Compound; Space group; Case; Theory; Remark; Result; experimental value
hexagonal SiHBr₃; P6₃, No. 173; pressurized to 2 GPa; DFT-PBEsol; -; calculated band gap 4.4 eV; -
tetragonal MnGaAl; P4₂/mmc, No. 131; -; DFT-PBEsol; -; "transverse elastic wave velocity in the polycrystal 3.758 km s⁻¹; Debye temperature from elastic wave velocities 496.3 K"; -
orthorhombic CsNiO₂; Cmcm, No. 63; opposite spins on successive (110) layers; DFT-HSE06; -; largest single-site spin moment (m_max) 0.551 μB; -
KErO2; R-3m; +1.6% uniaxial strain along [0001]; PET-OMat-S (machine-learned potential); -; cell volume per atom 16 A^3/atom; unstrained KErO2 (R-3m): volume = 15.78 Å³/atom (diffraction)
monoclinic Rh₃AgCu₄; Cm, No. 8; -; SOGGA; doubtful: it includes the strain energy of another functional's geometry; formation energy per atom 0.2 eV per atom; -
orthorhombic Pt₂CoSi; Fmmm, No. 69; -; PBEsol+DMFT; -; "largest screened d-shell local moment in the paramagnetic phase 0.678 μB; max. d-shell μ_inst 1.536 μB; quasiparticle mass enhancement 1.891"; -
Fe2P-type Pt₂Ge; -; -; DFT-r2SCAN; doubtful; c 3.552 Å; a = 6.68, c = 3.53 Å (Fe2P type)
triclinic Al₃In₃N₃P₂As; P1, No. 1; -; PET-OMat-S (machine-learned potential); -; Debye temperature from elastic wave velocities 379.0 K; -
orthorhombic SrTiO₃; Amm2, No. 38; -; PBEsol+U; doubtful; cell volume per atom 12 A^3/atom; SrTiO3 (Pm-3m): volume = 11.91 Å³/atom (diffraction)
orthorhombic TaWIr₃Co₃; Amm2, No. 38; -; PET-OMat-S (machine-learned potential); without LO-TO splitting; maximum zone-center phonon frequency (no LO-TO splitting) 246 cm^-1; -
rhombohedral Ti₂V₃Rh; R3̄m, No. 166; -; DFT-PBEsol; -; lowest q = 0 optical phonon frequency ν_opt (minus sign if imaginary) 166.8 cm^-1; -
triclinic C₅H₉Br₄Hg₂NO₂; P1, No. 1; -; r2SCAN+D3(BJ); -; formation energy per atom -0.5 eV per atom; -
orthorhombic TiNb₂WSe₈; Pmm2, No. 25; -; r2SCAN+rVV10; -; cell volume per atom 22 A^3/atom; -
monoclinic Sr₂MgO₂I₂; C2/m, No. 12; -; DFT-HSE06; -; calculated band gap 4.8 eV; -
trigonal Pd₄In₃Sn₃; P3m1, No. 156; -; DFT-r2SCAN; -; cell volume per atom 21 A^3/atom; -
trigonal CsHgTlCl₆; P312, No. 149; under uniaxial strain of +1% in the [112̄0] direction; DFT-HSE06; -; calculated band gap 3.4 eV; -